Computed values

rhombohedral CsF6Rb2Sb in R3 was studied in PBEsol, where its atomic volume equals 21.8 Å³/atom.
Within PET-MAD-S 1.6+D3(BJ) (machine-learned potential), trigonal Cr2S3Se in P3m1 (at 6 GPa) is found to have an atomic volume of 15.1 Å³/atom.
Within PBEsol, triclinic HfO6TiW in P1 is found to have an atomic volume of 21.1 Å³/atom.
Within r2SCAN, NaBiSTe in R3m is found to have an atomic volume of 28.3 Å³/atom.
rhombohedral As3In4N in R3m was studied in HSE06, where its atomic volume equals 25.0 Å³/atom.
L21 AlNi2V was studied in optB88-vdW, where its atomic volume equals 12.1 Å³/atom.
Within r2SCAN, tetragonal Au2CuZn in I-4m2 is found to have an atomic volume of 15.1 Å³/atom.
cubic GaIr2Mg in Fm-3m was studied in MS-B86bl, where its atomic volume equals 14.1 Å³/atom.
Within PET-OMAD-S (machine-learned potential), monoclinic Al3Ga2InN6 in Cm is found to have an atomic volume of 11.5 Å³/atom.
trigonal Pt2Se6Ti in P-3m1 was studied in rev-vdW-DF2, where its atomic volume equals 21.8 Å³/atom.
Experiment gives unstrained Ag (Fm-3m) a volume of 17.06 Å³/atom (diffraction). cubic Ag in Fm-3m (+2% uniaxial strain along [110]) was studied in MEAM (force field), where its atomic volume equals 17.0 Å³/atom.
Within PET-OMat-S+D3(BJ) (machine-learned potential), monoclinic H4S3SeSr2 in Cm is found to have an atomic volume of 21.7 Å³/atom.
tetragonal HfMoN in P4/nmm was studied in SG4, where its atomic volume equals 12.9 Å³/atom.
In experiments on Cl4Cs2Pd (P4/mmm), the volume is 36.76 Å³/atom (diffraction). tetragonal Cl4Cs2Pd in P4/mmm was studied in AM05, where its atomic volume equals 35.7 Å³/atom.
Within PET-OMAD-S (machine-learned potential), Pt5Al3 in Cmmm is found to have an atomic volume of 14.4 Å³/atom.
Within PBEsol, tetragonal Hg4MgSe4Te in I-4m2 is found to have an atomic volume of 29.3 Å³/atom.
Within r²SCAN+SOC, Nb3WO8 in Pm-3m is found to have an atomic volume of 10.1 Å³/atom.
In the lab, C2Sr (I4/mmm) shows a volume of 19.09 Å³/atom (diffraction). tetragonal C2Sr in P42/mnm was studied in r²SCAN+rVV10, where its atomic volume equals 20.4 Å³/atom.
orthorhombic As4GaIn3 in Amm2 was studied in r2SCAN, where its atomic volume equals 28.5 Å³/atom.
Within HSE06, hexagonal CuHfSn in P63mc is found to have an atomic volume of 18.5 Å³/atom.
Within SOGGA, tetragonal CdHgSe4Zn2 in P-42m is found to have an atomic volume of 25.0 Å³/atom.
Zn2Hg2SSe3 in P3m1 was studied in HISS+SOC, where its atomic volume equals 24.7 Å³/atom.
Within HSE06, tetragonal FeGe3Mn4 in P4/mmm (remark: doubtful) is found to have an atomic volume of 16.4 Å³/atom.
orthorhombic As2In4NSb in Pmm2 was studied in r²SCAN+D3(BJ)-ATM+SOC, where its atomic volume equals 25.6 Å³/atom.
Within r2SCAN, orthorhombic AsIrTe in Pmn21 (-2% biaxial strain in the (100) plane) is found to have an atomic volume of 20.1 Å³/atom.
Experiment gives unstrained InN (P63mc) a volume of 15.39 Å³/atom (diffraction). InN in F-43m (+0.8% biaxial strain in the (001) plane) was studied in PBEsol, where its atomic volume equals 15.5 Å³/atom.
Within HSE06, rhombohedral AsBi2S in R-3m is found to have an atomic volume of 25.8 Å³/atom.
orthorhombic Al2AsB2N3 in Cmm2 was studied in PBEsol, where its atomic volume equals 10.2 Å³/atom.
monoclinic Cd5S3SeTe2Zn in Cm (-2% biaxial strain in the (010) plane) was studied in r²SCAN+D4, where its atomic volume equals 27.1 Å³/atom.
Tl4As3Bi in Amm2 was studied in PBEsol, where its atomic volume equals 32.7 Å³/atom.
Within PBEsol, tetragonal CoIn3Ni2 in P4/mmm is found to have an atomic volume of 14.8 Å³/atom.
Measurements on unstrained CaSi (Cmcm) find a volume of 24.22 Å³/atom (diffraction). CrB-type CaSi (-3% uniaxial strain along [100]) was studied in TPSS, where its atomic volume equals 23.3 Å³/atom.